MoWNb2O8 (No. 12) | HSE06 | net magnetic moment μ 0.12 Bohr magnetons per atom
HGaO2 (P213) | MACE-MPA-0 (machine-learned potential) | volume per atom 7.7 Å³ per atom [measured: HGaO2 (Pnma): volume = 8.21 Å³/atom (303 K, diffraction)]
TiSn2GeS4Se4 (No. 5) | PBEsol | average electron effective mass 0.80 m_e
InSbTe3 (No. 160) | LDA | volume per atom 30.4 Å³ per atom
RuCu (Pm-3m), on the lattice of RuAl | PBEsol | DOS within ~0.2 eV of EF 1.301 states/eV per atom | average Fermi velocity 3.677 10⁵ m/s | VRH shear modulus G 55.03 GPa | isotropic Young's modulus in the Voigt–Reuss–Hill (VRH) scheme 150.0 GPa | elastic stiffness c11 191.2 GPa | elastic stiffness c12 178.2 GPa
Ge4Se3S (No. 6) | PBE0@PBE | theoretical energy band gap 1.94 eV [measured: GeS0.25Se0.75 (alloy, Pnma): band gap = 1.27 eV (nanostructure, diffuse reflectance)]
AlInSb2 (No. 156) | PET-OMAD-S (machine-learned potential) | volume per atom 31.7 Å³ per atom
wurtzite mercury selenide | PBE | elastic stiffness c44 11.29 GPa | Poisson's ratio from the Hill-averaged bulk and shear moduli 0.356 | longitudinal sound velocity vl (polycrystalline) 2.829 km s⁻¹ | transverse sound velocity vt of the polycrystalline aggregate 1.337 km s⁻¹ | Debye temperature from elastic wave velocities 142.8 K [measured: HgSe (F-43m): Poisson's ratio = 0.361 (isotropic average of measured elastic constants); HgSe (zincblende, F-43m): Debye temperature = 151 K (from elastic constants, low-temperature limit)]
Sn3GeS2Se6 (No. 164), biaxial ε∥ = +0.8%, (0001) plane | PBE+D3(BJ) | strain perpendicular to the (0001) plane -0.932 %
HgCdS2 (No. 160), fixed MgHgS2 cell | r²SCAN | theoretical energy band gap 0.60 eV
CuAu-ordered GaInSb2 | PBE | energy relative to the P3m1 phase -15.86 meV/atom
Sc4ZnCdO8 (No. 216) | PBE | average electron effective mass 0.38 m_e
β′-AgMg | PBEsol | enthalpy of formation -0.25 eV per atom [measured: formation enthalpy = -37 kJ/mol]
NiPtTi2Si4 (No. 6), biaxial ε∥ = -0.5%, (010) plane | PET-OMat-S (machine-learned potential) | volume per atom 14.5 Å³ per atom
cubic perovskite strontium titanate, starting symmetry: Pmmm | LDA | enthalpy of formation -3.60 eV per atom [measured: formation enthalpy = -1670.7 kJ/mol (cubic, 298 K)]
WS2 (P63/mmc), +3.6% biaxial strain in the (0001) plane, other dimensions held | GFN1-xTB (tight binding) | theoretical lowest direct band-gap energy E_dir 1.623 eV [measured: unstrained WS2 (P63/mmc): smallest direct gap = 1.97 eV (spectroscopic ellipsometry)]